Calculated properties

Calculations on La2AlCrO6 (R-3, #148) with r2SCAN+U yield a density of 6.62 g/cc and an energy above the lowest-energy combination of other phases of 5 meV per atom.
With r2SCAN+rVV10, we obtain for Ge5O(AsO4)6 (R-3) an energy separation to the next conduction band at the CBM of 1.84 eV, a smallest separation ΔE_min to the next band for near-edge hole states of 0.00 eV, a hole effective mass in the lightest direction of 3.75 m_e, an effective hole mass m_h* along the direction of largest mass of 10.05 m_e, a magnitude of the exchange splitting of the valence band edge of 0.00 eV and a VB1–VB2 splitting at the VBM of 0.00 eV.
Calculations on La5Ge3 (P6_3/mcm, #193) with DFT-r2SCAN (remark: the magnetic order is undecided) yield a maximum atomic magnetic moment μ_max of 0.14 μB, a spontaneous magnetization of 0.06 T and a spin polarization ratio at the Fermi energy (absolute value) of 26 %.
With derived from HSE06, and from the study of a defect (r2SCAN, against HSE06's band edges, with one trapped carrier's self-interaction removed), we obtain for Al on Ti's site in RbTlTi2O5 (Cm) an impurity acceptor level depth, measured from the closest band edge of 1.28 eV.
Calculations on the CsMgGaTe3 (010) surface (Cmcm, #63) with r2SCAN+rVV10 yield an ionisation potential from a semi-local functional of 2.54 eV and an electron affinity at the semilocal level of 1.68 eV.
Calculations on Hf18Sn5SbO48 (P2, #3) with DFT-r2SCAN yield a density of 8.87 g/cc, an energy above the lowest-energy combination of other phases of 43 meV per atom and an E_coh of 7.01 eV/atom.
With DFT-PBEsol, we obtain for Ta3AuC2 (P6_3/mmc, #194) a magnetization M of 0.00 μB per atom.
Calculations on Al4Ge3O12 (P2_12_12, #18) with r2SCAN, without spin-orbit coupling, at 300 K yield an electron density-of-states effective mass of 0.41 m_e and a hole density-of-states effective mass of 6.98 m_e.
With the study of doping limits (r2SCAN, against HSE06's band edges), we obtain for Tb7BiO12 (Pcca) an E_F − E_V at the p-type doping limit of 0.11 eV and an n-type doping limit below the CBM of 1.86 eV.
With DFT-r2SCAN, we obtain for Mg2HfZr4TiN8 (I4/mmm, #139) a maximum atomic magnetic moment μ_max of 0.28 μB, a spontaneous magnetization of 0.03 T and a spin polarization ratio at the Fermi energy (absolute value) of 8 %.
Calculations on ordered Hf0.25Zr0.75N (Pm-3m, #221) with DFT-r2SCAN yield a density of 8.84 g/cc, an energy above the lowest-energy combination of other phases of 40 meV per atom, an E_coh of 7.24 eV/atom and an electronic density of states at the Fermi level N(E_F) of 0.32 per eV per atom.
With r2SCANh, we obtain for c-BN an average volume per atom of 5.8 Å3/atom. Experimentally, BN (F-43m) has a volume of 5.91 Å³/atom (diffraction).